Compound, Space group, Functional, Result, lab value
trigonal TiWSSe₃, #156, r2SCAN+D3(BJ), lowest Γ-point phonon frequency excluding acoustic modes (imaginary reported as negative) 24.77 cm^-1, -
tetragonal NaBr, #136, r2SCAN meta-GGA, lowest Γ-point phonon frequency excluding acoustic modes (imaginary reported as negative) 12.36 cm^-1; mean high-frequency relative permittivity 2.181; long-wavelength refractive index n∞ averaged over polarisation directions 1.477; double refraction (ne − no) -0.001, "NaBr (B1, Fm-3m): refractive index 1.6412 (at 589 nm); NaBr (Fm-3m): electronic permittivity 2.59"